DFT results

crystal, symmetry, case, method, remark, result, experiment
Au2RbCsCl2F4, Cm, -, HSEsol+SOC, -, volume per atom 25.8 Å³/atom, -
Pt2NbTaS6Se2, Cm, "biaxial ε∥ = -4.5%, (001) plane", DFT (LDA), -, density of states within about 0.4 eV of the Fermi energy 0.398 states/eV per atom, -
ScGeNO2, Imma, -, BLYP, doubtful: it includes the strain energy of another functional's geometry, enthalpy of formation -1.58 eV per atom, -
Cu2LiSi, Fm-3m, external pressure of 5 GPa, DFT (LDA), -, volume per atom 10.7 Å³/atom, Cu2LiSi (Fm-3m) at ambient pressure: volume = 12.04 Å³/atom (diffraction)
Hf2PbSrO6, Imm2, -, BEEF-vdW, -, volume per atom 14.1 Å³/atom, -
CoGdSi3, Fmm2, -, HISS, -, volume per atom 15.3 Å³/atom, -
Au2LiSi, Fm-3m, -, DFT-r2SCAN, -, enthalpy of formation -0.24 eV per atom, -
Bi2SrO6, P-31m, "biaxial ε∥ = +4.5%, (10-10) plane", SCAN+rVV10, -, strain energy Es 22.44 meV atom⁻¹; mean biaxial stress (tension positive) 5.035 GPa, -
SrCaCu2, Amm2, -, PET-OMat-S (machine-learned potential), -, volume per atom 26.0 Å³/atom, -
B3As2Sb, Imm2, "+3% uniaxial strain along [010], other dimensions held", DD-r2SCANH, -, calculated minimum vertical band gap 1.784 eV, -
Rb2TeBr4I2, I4/m, -, PET-OMat-S (machine-learned potential), -, lowest optical phonon frequency at Γ (imaginary shown as negative) 18.86 cm^-1, -
Zn3CaSeTe3, R3m, -, DFT (LDA), -, lowest optical phonon frequency at Γ (imaginary shown as negative) 18.27 cm^-1, -
ScYGe2O7, C2, -, DFT-r2SCAN, -, volume per atom 13.1 Å³/atom, -
Rh4As4Se3S, Cm, -, DFT-PBEsol, -, volume per atom 17.5 Å³/atom, -
CuTi3, Fm-3m, lattice parameters set to Ti3Ir values, LAK, "doubtful: the cells may be in different spin or electronic states, so their differences needn't come from the stated change", net spin moment 1.24 Bohr magnetons per atom, -
c-BN, -, [001] axis strained uniaxially by +3.6%, DFT-HSE06, without LO-TO splitting, highest phonon wavenumber at q = 0 (without LO–TO splitting) 1057 cm^-1, "unstrained BN (zinc blende, F-43m): highest zone-centre phonon = 1055 cm⁻¹ (UV Raman)"
bixbyite In2O3, Ia-3, -1.5% biaxial strain in the (111) plane, DFT-r2SCAN, -, volume per atom 12.9 Å³/atom, unstrained In2O3 (Ia-3): volume = 12.94 Å³/atom (diffraction)
Ge2GaSbSe5, R3m, -, rVV10, -, enthalpy of formation -0.28 eV per atom, -
Cs2NaInBr3Cl3, Fmm2, -, DFT-PBEsol, -, Γ-point frequency of the computational cell's topmost phonon branch 254.6 cm^-1, -
Rb3Cs3Cl2Br4, C2, -, HSE12, -, conduction-band effective mass 0.39 m₀, -
TiCu4, I4/m, -, TM, -, density of states within about 0.2 eV of the Fermi energy 0.509 states/eV per atom, -
AuGeP, P3m1, -, PET-OMat-S (machine-learned potential), -, "elastic stiffness coefficient c44 32.98 GPa; Poisson's ratio (Hill) 0.374; speed of sound (longitudinal, polycrystalline) 3.806 km/s; transverse sound velocity vt of the polycrystalline aggregate 1.708 km/s; elastic-constant Debye temperature TD 219.1 K", -
Ni2CuAl, Fm-3m, -, DFT (LDA), doubtful: it includes the strain energy of another functional's geometry, enthalpy of formation -0.40 eV per atom, "Ni2CuAl (alloy, Pm-3m): formation enthalpy = -155.6 kJ/mol (high-temperature direct reaction calorimetry)"
ZnCdMg2O4, P-4m2, -, M06-SX, -, calculated minimum vertical band gap 3.185 eV, -